Computed values

Task: estimate the r2SCAN+U result for monoclinic Mn3OF5 [#8].
Answer: net magnetization 0.94 T

Task: estimate the r2SCAN+rVV10 result for Ba2GaAmSe5 [P-1].
Answer: net magnetization 0.26 T and spin polarization of the density of states at the Fermi level 100 %

Task: estimate the r2SCAN result for tetragonal Np(P2S6)2 [#88].
Answer: net magnetization 0.082 T

Task: estimate the r2SCAN result for Sc2Ti3Ge4 [P21/c].
Answer: net magnetization 0.12 T and spin polarization of the density of states at the Fermi level 1 %

Q: What does r2SCAN give for tetragonal Ba5In2Sb [#140]?
A: The net magnetization is 0.072 T and the spin polarization of the density of states at the Fermi level is 14 %.

In the lab, CrSbSe3 (Pnma) shows a net moment of 0.6 μB/atom (at 1.8 K, by magnetometry, on a polycrystal).
Task: estimate the r2SCAN+rVV10 result for monoclinic CrSbSe3 (chromium antimony triselenide) [#11].
Answer: net magnetization 0.29 T

Q: What does r2SCAN give for Li3PuAs2 [P-3m1]?
A: The net magnetization is 0.53 T and the spin polarization of the density of states at the Fermi level is 100 %.

Task: estimate the r2SCAN result for rhombohedral La6ZrO12 [#148].
Answer: net magnetization 0.075 T and spin polarization of the density of states at the Fermi level -99 %

Q: What does r2SCAN give for LaCo2Ga2B [P4/mmm]?
A: The net magnetization is 0.23 T and the spin polarization of the density of states at the Fermi level is 51 %.

Task: estimate the r2SCAN result for monoclinic Ta2V3W6 [#12].
Answer: net magnetization 0.051 T and spin polarization of the density of states at the Fermi level -10 %

Task: estimate the r2SCAN+U+rVV10 result for Rb4Cu3Br10 [I4/mmm].
Answer: net magnetization 0.010 T and spin polarization of the density of states at the Fermi level -14 %

Q: What does r2SCAN give for tetragonal Ag4Cu3F10 [#139]?
A: The net magnetization is 0.16 T and the spin polarization of the density of states at the Fermi level is -100 %.